DFT results

We ran PBEsol on Cu3Zn (P63/mmc) and found that its V/N is 11.8 A^3/atom.

We ran r2SCAN+D3(BJ) on H<sub>3</sub>BOF<sub>4</sub> (P-1) (remark: doubtful: two programs disagree under rVV10) and found that its V/N is 8.8 A^3/atom. Measurements on it find a volume of 9.84 Å³/atom (diffraction).

We ran PBEsol on SrCaO2 (P4/mmm) and found that its V/N is 15.3 A^3/atom.

We ran r2SCAN+D3(BJ) on LiMgP (R-3m) and found that its V/N is 17.8 A^3/atom.

When trigonal YOF is calculated with r2SCANh, the V/N is 13.0 A^3/atom. Experimentally, it has a volume of 13.10 Å³/atom (diffraction).

When Mg<sub>5</sub>ZnSSe<sub>2</sub>Te<sub>3</sub> (Pm) is calculated with r2SCAN, the V/N is 28.3 A^3/atom.

When Al2PSb (R3m) (-1.5% biaxial strain in the (10-10) plane) is calculated with PBEsol, the V/N is 24.1 A^3/atom.

When Sb<sub>2</sub>CrO<sub>2</sub>Se<sub>3</sub> (I4/mmm) is calculated with BEEF-vdW, the V/N is 18.9 A^3/atom.